| Formula | Space group | System | measured | Theory | Remark | Result |
|---|---|---|---|---|---|---|
| MgZn5O6 | Cm | - | - | DFT-HSE06 | - | theoretical band-gap energy 2.8 eV |
| P4O6 | P21/m | - | - | DFT-HSE06 | - | theoretical minimum direct band gap 4.73 eV |
| MgFe6Ge6 | P6/mmm | - | ordered moment = 1.59 μB (for Fe, powder neutron diffraction) | DFT-r2SCAN | - | maximum local magnetic moment 2.49 μB; net magnetization 0.00 T; abs(P(EF)) 0.00 %; energy by which FM order is favored over the best competing order -32 meV per magnetic atom |
| BiTa6O10(AsO4)5 | P-4 | - | - | r2SCAN+rVV10 | - | crystallographic density Dx 6.92 g/cc; E_compound − E_competing phases 75 meV atom⁻¹; cohesive energy Ec 5.82 eV per atom |
| MnO | I-4m2 | - | MnO (cubic, Fm-3m): Young's modulus = 173 GPa (polycrystal, 293 K); MnO (rock salt, Fm-3m): shear modulus = 69 GPa (single crystal, 280 K, Hill average from single-crystal constants, ultrasonic pulse) | r2SCAN+U | - | modulus of rigidity 27 GPa; elastic modulus 75 GPa |
| orthorhombic SiB3(3 0 1) surface | Imma, no. 74 | - | - | DFT-r2SCAN | may be polar | surface energy 2.3 J/m2 |
| tetragonal Ag2MgGeS4(1 2 1) surface | I-4, no. 82 | - | - | r2SCAN+rVV10 | - | surface energy 0.6 J/m2 |
| monoclinic LiYMgSe3 | C2/m, no. 12 | - | - | r2SCAN+rVV10 | - | effective static dielectric constant seen by a point charge 17.7 |
| hexagonal Er2RhSi3(10-12) surface | P63/mmc, no. 194 | - | - | DFT-r2SCAN | - | surface energy 1.6 J/m2 |
| monoclinic Ti5NbC4 | C2/m, no. 12 | dilute Cu solute | - | DFT-r2SCAN | - | Cu solution energy E_sol 1.38 eV; solution enthalpy ΔH_sol of Cu at the solid solubility limit 1.42 eV; lattice volume change per dissolved copper atom 9.2 Å³; heat of solution at saturation minus that from the element 0.04 eV |
| BaSnAs2 | I-42d | (112) surface | - | r2SCAN+rVV10 | may be polar | surface energy 0.7 J/m2 |
| crednerite (CuMnO2) | - | - | bulk modulus = 116 GPa (monoclinic distorted delafossite, powder, synchrotron XRD in diamond anvil cell) | DFT-r2SCAN | - | bulk modulus 129 GPa |